When Fr2Rb2Ag4TeSe3 in Cm is calculated with PET-MAD-S 1.6+D3(BJ) (machine-learned potential), the volume per atom is 32.2 Å3/atom.
When barium metaniobate in C2/m, No. 12 (-0.8% uniaxial strain along [001]) is calculated with HISS+SOC, the volume per atom is 15.4 Å3/atom. In the lab, unstrained BaNb2O6 (P21/c) shows a volume of 13.86 Å³/atom (diffraction).
When B3 aluminium antimonide (+0.8% biaxial strain in the (110) plane) is calculated with PBEsol, the volume per atom is 29.7 Å3/atom. As measured, unstrained AlSb (F-43m) has a volume of 28.86 Å³/atom (diffraction).
When Mg2MnI6 in C2/m is calculated with rVV10, the volume per atom is 34.4 Å3/atom.
We ran r2SCAN on ordered Ta₀.₅Nb₀.₅Mo in Fm3̄m, No. 225 and found that its volume per atom is 16.6 Å3/atom.
When Sr₂P in R3̄m, No. 166 is calculated with HSE06+D3(BJ), the volume per atom is 39.7 Å3/atom.
When Be₅NbO₆ in C2/m, No. 12 is calculated with MS-PBEl, the volume per atom is 8.0 Å3/atom.
When Mg₂HfTiO₆ in R3, No. 146 is calculated with rSCAN, the volume per atom is 10.6 Å3/atom.
When stannite Cu₂ZnGeTe₄ (-3% uniaxial strain along [110]) is calculated with HSE06, the volume per atom is 27.0 Å3/atom.
When YPt2Pd in P4/mmm is calculated with HISS, the volume per atom is 17.0 Å3/atom.
When AgMnO₂ in P2/c, No. 13 is calculated with r2SCAN (remark: doubtful), the volume per atom is 12.1 Å3/atom.
When Au₃SbSe₄ in I4̄2m, No. 121 is calculated with HSE06, the volume per atom is 27.0 Å3/atom.
We ran SCAN on YHf₂Rh₃ in P4/mmm, No. 123 and found that its volume per atom is 17.9 Å3/atom.
When In₂Ga₃P₃Bi₂ in R3m, No. 160 is calculated with HSE06, the volume per atom is 26.9 Å3/atom.
When tribarium dinitride in R3̄c, No. 167 is calculated with PET-OMAD-S (machine-learned potential), the volume per atom is 25.7 Å3/atom.
We ran HSE06 on Sr₂ZnBi₂ in Cmc2₁, No. 36 and found that its volume per atom is 34.2 Å3/atom.
We ran HSE06 on iron thiochromite in C2/m, No. 12 and found that its volume per atom is 13.4 Å3/atom. Experiment gives FeCr2S4 (Fd-3m) a volume of 17.83 Å³/atom (diffraction).
When germanium(IV) selenide in I4₁/amd, No. 141 is calculated with MACE-MPA-0 (machine-learned potential), the volume per atom is 22.2 Å3/atom.
We ran r2SCAN+D3(BJ)-ATM on KRbH₂F₄ in I422, No. 97 (at 8 GPa) and found that its volume per atom is 12.0 Å3/atom.
When Ca₂AgAs in Fm3̄m, No. 225 is calculated with r2SCAN, the volume per atom is 24.0 Å3/atom.
When Ag₂CdGeS₄ in I4̄2m, No. 121 (+2% uniaxial strain along [100]) is calculated with PET-OMat-S (machine-learned potential), the volume per atom is 23.7 Å3/atom.
We ran PBEsol on CuAu-type CGSe and found that its volume per atom is 21.5 Å3/atom. Experimentally, CuGaSe2 (I-42d) has a volume of 21.76 Å³/atom (293 K, diffraction).
We ran SevenNet-l3i5 (machine-learned potential) on WAl₃ in Pm3̄m, No. 221 and found that its volume per atom is 14.9 Å3/atom.
We ran HSE06 on BaHfSiO5 in C2/c and found that its volume per atom is 14.2 Å3/atom.